alpha-CuAlBr4 (P-42c), (101) surface, 10.0 Å film; PBEsol+D3(BJ); calculated smallest direct gap: 2.962 eV; vs expt.: bulk CuAlBr4 (P-42c): optical gap = 4.39 eV (powder, diffuse reflectance onset)
CsNaTe (P4/nmm, #129); GGA-PBEsol; calculated smallest direct gap: 2.120 eV
CdHg₂STe₂ (010) surface (Cmc2₁, #36), thickness t = 7.7 Å; HSE06 hybrid DFT; calculated smallest direct gap: 1.625 eV
Ag₂PdO₂ (010) surface (Immm, #71), thickness t = 4.5 Å; HSE06 hybrid DFT; calculated smallest direct gap: 0.434 eV
CsHSe (010) surface (P2₁/m, #11), thickness t = 11.1 Å; N12-SX; calculated smallest direct gap: 3.565 eV
Ca₂PtO₄ (100) surface (Pbam, #55), thickness t = 14.3 Å; HISS+SOC; calculated smallest direct gap: 2.255 eV
TaGaOCl₄ (C2, #5), ultrathin sheet, 3 layers thick; r2SCAN+rVV10; calculated smallest direct gap: 2.498 eV
KScSe₂ (112̄0) surface (R3̄m, #166), thickness t = 3.9 Å; HSE06 hybrid DFT; calculated smallest direct gap: 3.370 eV
ordered GaP₀.₅As₀.₅, (010)-oriented film, ~14 Å thick ({11-20} of the parent hexagonal lattice), outermost As replaced by N; r2SCAN meta-GGA; calculated smallest direct gap: 0.540 eV
InB₄Sb₅ (100) surface (Imm2, #44), thickness t = 7.5 Å; HSE12; calculated smallest direct gap: 1.159 eV
HfGeO₄ (100) surface (P4/nbm, #125), thickness t = 12.7 Å; HSE06 hybrid DFT; calculated smallest direct gap: 5.501 eV
Sc2BiSbTe6 (Cm), sheet, 1 layer; r2SCAN+rVV10; calculated smallest direct gap: 1.244 eV